Computed values

DFT (r2SCAN) run on Sn2Cd2S3Se (Cm, no. 8) (remark: without LO-TO splitting) finished: highest optical phonon frequency at Γ = 278 cm-1
DFT (PBEsol) run on Sb2ZrO5 (Cmc21) (remark: without LO-TO splitting) finished: highest optical phonon frequency at Γ = 798 cm-1
r2SCAN+D3(BJ) run on Be2Br3I (Cm, no. 8), same cell size and shape as Be2Cl3I (remark: without LO-TO splitting) finished: highest optical phonon frequency at Γ = 596 cm-1
DFT (PBEsol) run on hcp Fe (P63/mmc), -1.5% biaxial strain in the (11-20) plane (remark: without LO-TO splitting) finished: highest optical phonon frequency at Γ = 368 cm-1
MACE-MPA-0 (machine-learned potential) run on Hg3Cd2SSe4 (R3m, no. 160) (remark: without LO-TO splitting) finished: highest optical phonon frequency at Γ = 228 cm-1
Stillinger-Weber (force field) run on wurtzite CdSe (P63mc, no. 186) (remark: without LO-TO splitting) finished: highest optical phonon frequency at Γ = 260 cm-1
hybrid DFT (HSE06) run on arsenopyrite-type IrN2, ε_[100] = +1.5%, uniaxial (remark: without LO-TO splitting) finished: highest optical phonon frequency at Γ = 954 cm-1
DFT (r2SCAN) run on Cr4TaTi (F-43m, no. 216), biaxially strained by -2% in the (110) plane (remark: without LO-TO splitting) finished: highest optical phonon frequency at Γ = 436 cm-1
rVV10 run on Bi4Sb2S3 (P-3m1, no. 164), (0001) in-plane biaxial strain of +2.25%, no out-of-plane cell relaxation (remark: without LO-TO splitting) finished: highest optical phonon frequency at Γ = 191 cm-1
PET-OMat-S (machine-learned potential) run on wurtzite InSb, strained +3.6% in shear between [1-100] and [0001] (remark: without LO-TO splitting) finished: highest optical phonon frequency at Γ = 164 cm-1; vs experiment: unstrained InSb (zincblende, F-43m): highest zone-centre phonon 179.6 cm⁻¹ (300 K, polarized micro-Raman)
DFT (PBEsol) run on Mo4V (R-3m, no. 166) (remark: without LO-TO splitting) finished: highest optical phonon frequency at Γ = 272 cm-1
SevenNet-l3i5 (machine-learned potential) run on SnCdBr6 (R-3, no. 148) (remark: without LO-TO splitting) finished: highest optical phonon frequency at Γ = 176 cm-1
DFT (LDA) run on stannite-type SnHgCu2Te4, strained +2.25% in shear between [110] and [001] (remark: without LO-TO splitting) finished: highest optical phonon frequency at Γ = 189 cm-1
vdW-DF3-opt2 run on CrB-type YSi (remark: without LO-TO splitting) finished: highest optical phonon frequency at Γ = 337 cm-1
DFT (r2SCAN) run on GaRu3 (I4/mmm, no. 139) (remark: without LO-TO splitting) finished: highest optical phonon frequency at Γ = 242 cm-1
DFT (PBEsol) run on HfAuCu4 (F-43m), -1% biaxial strain in the (001) plane (remark: without LO-TO splitting) finished: highest optical phonon frequency at Γ = 354 cm-1